formula & space group & system & functional & remark & result & experiment \\
\hline
cadmium manganese sulfide (CdMnS₂) & No. 8 & - & PET-OMat-S (machine-learned potential) & - & volume 24 Å³/atom & - \\
chalcopyrite ZnSiAs₂ & No. 122 & -3% biaxial strain in the (100) plane, other dimensions held & DFT-PBE & - & hole mass (harmonic mean over directions) 0.174 m_e & - \\
Y2Mn2O7 & Fd-3m & spins alternating (001) planes & DFT-PBEsol & - & volume 11 Å³/atom & Y2Mn2O7 (Fd-3m): volume 11.03 Å³/atom (diffraction) \\
tantalum niobium chromium carbide (Ta₄NbCr₃C₄) & No. 6 & +3.6% shear strain between [001] and [010] & PET-OMat-S (machine-learned potential) & - & energy relative to the unstrained cell 7.280 meV/atom; shear stress 5.143 GPa & - \\
Sc2GeSiO7 & Cm & - & revPBE & - & electron effective mass 2.40 m_e & - \\
Ti₅SiN₈ & No. 216 & -2% biaxial strain in the (001) plane & DFT (r2SCAN) & - & volume 10 Å³/atom & - \\
SiO₂ & No. 182 & +2.4% biaxial strain in the (0001) plane, other dimensions held & SevenNet-0+D3(BJ) (machine-learned potential) & without LO-TO splitting & highest zone-center phonon 1217 cm-1 & unstrained SiO2 (P42/mnm): highest zone-centre phonon 966.2 cm⁻¹ (Raman) \\
LaMnPS & No. 129 & at 8 GPa & DFT-PBEsol & - & density of states within about 0.2 eV of the Fermi level 0.487 states/eV per atom; spin polarisation near the Fermi level -2.57 %; largest spin moment on one atom 1.590 μB & - \\
Mo₃Al₈ intermetallic & No. 12 & - & DFT (r2SCAN) & - & computed band gap 0.0 eV & - \\
RuIr intermetallic & No. 187 & -1% biaxial strain in the (0001) plane & PET-OMat-S (machine-learned potential) & - & volume 14 Å³/atom & - \\
titanium niobium silicide (TiNbSi₄) & No. 38 & -3% biaxial strain in the (001) plane & DFT-PBE & - & lattice constant a 3.487 Å; lattice constant b 3.445 Å; lattice constant c 14.14 Å; density 4.949 g/cm³; mean distance to the nearest neighbour 2.462 Å; shortest distance from Si to its first shell of neighbours 2.384 Å & - \\
MoReSTe₃ & No. 156 & at 2 GPa & PBE+D3(BJ) & - & computed band gap 0.0 eV & - \\
magnesium cadmium sulfide (MgCd₄S₅) & No. 119 & - & DFT-PBE & doubtful: it includes the strain energy of another functional's geometry & formation energy -0.8 eV/atom & - \\
Ti₂PtCu intermetallic & No. 123 & - & DFT-PBE & - & density of states within about 0.2 eV of the Fermi level 1.132 states/eV per atom; mean Fermi velocity 2.824 10⁵ m/s & - \\
GeSi₃C₃Sn & No. 8 & +0.5% biaxial strain in the (100) plane & DFT (r2SCAN) & - & density of states within about 0.2 eV of the Fermi level 0.076 states/eV per atom; energy relative to the unstrained cell 0.748 meV/atom; mean in-plane stress, positive in tension 1.847 GPa & - \\
tantalum vanadium nitride (Ta₃V₃N₄) & No. 99 & - & DFT-PBEsol & - & volume 11 Å³/atom & - \\